Simulation summary

Cd2HgO3 (space group #166) | HISS+SOC | calculated band gap 2.24 eV
Au2MoPd2 (space group #164) | GGA-PBEsol | calculated band gap 0.00 eV
AlAu6Ba2Mg, (11-20) slab, about 10 Å thick, orientation given in the ordered crystal's axes, with platinum in place of the outermost gold | HSE | calculated band gap 0.00 eV
AgGaO4Zn2 (space group #23) | HSE | calculated band gap 1.64 eV
HfLiPbRh (space group #216) | PBEsol+DMFT | calculated band gap 1.18 eV
AgScZn2(110) (space group #225), d_slab = 4.5 Å | HSE | calculated band gap 0.00 eV
Ga2RuSc4Zn (space group #166) | GGA-PBEsol | calculated band gap 0.00 eV
AgC4N3 (space group #46) | HSE06+D3(BJ) | calculated band gap 4.69 eV
NbO4Y(010) (space group #13), d_slab = 16.2 Å | LDA | calculated band gap 2.97 eV [experimental value: bulk NbO4Y (C2/c): band gap 4.1 eV (powder, absorption edge and luminescence excitation)]
CaRhZn (space group #62) | GGA-PBEsol | calculated band gap 0.00 eV
AlGa2Mg3(010) (space group #72), d_slab = 7.1 Å | GGA-PBEsol | calculated band gap 0.00 eV
ordered SnS0.5Se1.5 (space group #8) | HISS | calculated band gap 1.72 eV
CrMo3Nb2 (space group #166) | rSCAN | calculated band gap 0.00 eV
SSb4SeTe4 (space group #6) | SCAN0 | calculated band gap 0.89 eV
CaRhSn2 (space group Cmcm) | r2SCAN+SOC | calculated band gap 0.00 eV
BiSbSc2Se6 (space group #8) | HSE06+D3(BJ) | calculated band gap 1.37 eV